hcp Ag [P63/mmc] | PET-MAD-S 1.6 (machine-learned potential) | atomic volume: 17.5 Å³ per atom [measured: volume 17.81 Å³/atom (diffraction)]